{"formula": "HfSSe", "case": "2D sheet, parallel-stacked bilayer, S on top of S", "xc": "PBE0@PBE", "calculated energy band gap [eV]": 2.11}
{"formula": "Cr2S2Se", "case": "2D sheet, parallel-stacked bilayer, S on top of S", "xc": "DFT-LDA", "calculated energy band gap [eV]": 0.00}
{"formula": "SiGe", "sg": "Pmma", "case": "4 + 4 superlattice", "lab value": "Si0.5Ge0.5 (alloy, amorphous): optical gap = 1.43 eV (film, hydrogenated a-Si,Ge:H, about 50 at.% Ge, magnetron sputtered, Tauc plot)", "xc": "HSE06 hybrid DFT", "calculated energy band gap [eV]": 0.95}
{"formula": "MoTe2 (molybdenum ditelluride)", "case": "2D sheet, double layer, 180° relative rotation, Te facing a hollow of the other layer", "xc": "r2SCAN+rVV10", "calculated energy band gap [eV]": 1.15}
{"formula": "NbWTa2S3Te3Se2", "sg": "P3m1", "case": "1 + 1 superlattice", "xc": "r2SCAN meta-GGA", "calculated energy band gap [eV]": 0.00}
{"formula": "BiAlO3", "sg": "R3m", "xc": "RPBE", "calculated energy band gap [eV]": 2.67}
{"formula": "WS2 (tungsten disulfide)", "case": "2D sheet, bilayer, parallel stacking, S above a hollow site", "xc": "HSE06 hybrid DFT", "calculated energy band gap [eV]": 1.88}
{"formula": "Sc2CdHgIn2C4", "sg": "P-4m2", "case": "superlattice with a 1 + 1 repeat", "xc": "LDA (VWN)", "calculated energy band gap [eV]": 0.16}
{"formula": "NiSn", "sg": "P63/mmc", "xc": "DFT (PBEsol)", "calculated energy band gap [eV]": 0.00}
{"formula": "Cs2Cd2Br3Cl3", "sg": "R-3m", "case": "superlattice with a 1 + 1 repeat", "xc": "HSE06@PBE", "calculated energy band gap [eV]": 2.13}
{"formula": "AlPS2Se2", "sg": "P-4", "xc": "r2SCAN+D3(BJ)", "calculated energy band gap [eV]": 1.96}
{"formula": "LiBiS2", "sg": "P4/mmm", "xc": "r2SCAN meta-GGA", "calculated energy band gap [eV]": 0.00}
{"formula": "Pb2SSe", "sg": "Pmn21", "lab value": "PbS0.5Se0.5 (alloy, Fm-3m): band gap = 0.33 eV (300 K)", "xc": "DFT-LDA", "calculated energy band gap [eV]": 0.34}
{"formula": "WMoSeSTe2", "sg": "P3m1", "case": "superlattice with a 1 + 1 repeat", "xc": "rev-vdW-DF2", "calculated energy band gap [eV]": 0.52}
{"formula": "KTlTeCl6", "sg": "R-3m", "case": "2 + 2 superlattice", "xc": "HSE06 hybrid DFT", "calculated energy band gap [eV]": 3.06}
{"formula": "SbAsS2I2", "sg": "Pmc21", "case": "superlattice with a 2 + 2 repeat", "xc": "PBE0@PBE", "calculated energy band gap [eV]": 2.80}
{"formula": "TaVNb2C2N2", "sg": "Pm", "case": "superlattice with a 2 + 2 repeat", "xc": "DFT-LDA", "calculated energy band gap [eV]": 0.00}
{"formula": "Cd3ZnTe2Se2", "sg": "Pm", "xc": "HSE06@PBE", "calculated energy band gap [eV]": 1.21}
{"formula": "Li2SrTaNbO7", "sg": "I4mm", "case": "1 + 1 superlattice", "xc": "HSE06@PBE", "calculated energy band gap [eV]": 3.57}
{"formula": "vacancy-ordered double perovskite cesium hexachlorostannate", "lab value": "optical gap = 4.4 eV (cubic vacancy-ordered perovskite, powder, optical absorption)", "xc": "HSE06@PBE", "calculated energy band gap [eV]": 4.03}
{"formula": "anatase-type zirconia", "sg": "I41/amd", "lab value": "ZrO2 (phase not stated): band gap = 5.8 eV", "xc": "DFT (PBE)", "calculated energy band gap [eV]": 3.97}
{"formula": "YScO3 (yttrium scandate)", "sg": "P63/mmc", "lab value": "YScO3 (phase not stated): band gap = 5.8 eV (film, co-sputtered on Ge)", "xc": "DFT (PBEsol)", "calculated energy band gap [eV]": 3.18}
{"formula": "PbGeSn2S2Se2", "sg": "P4/mmm", "case": "superlattice with a 1 + 1 repeat", "xc": "DFT (PBEsol)", "calculated energy band gap [eV]": 0.00}
{"formula": "SnGe3S4", "sg": "Pm", "lab value": "Ge0.75Sn0.25S (Pnma): band gap = 1.4 eV (nanostructure, diffuse reflectance)", "xc": "B3PW91", "remark": "doubtful", "calculated energy band gap [eV]": 0.96}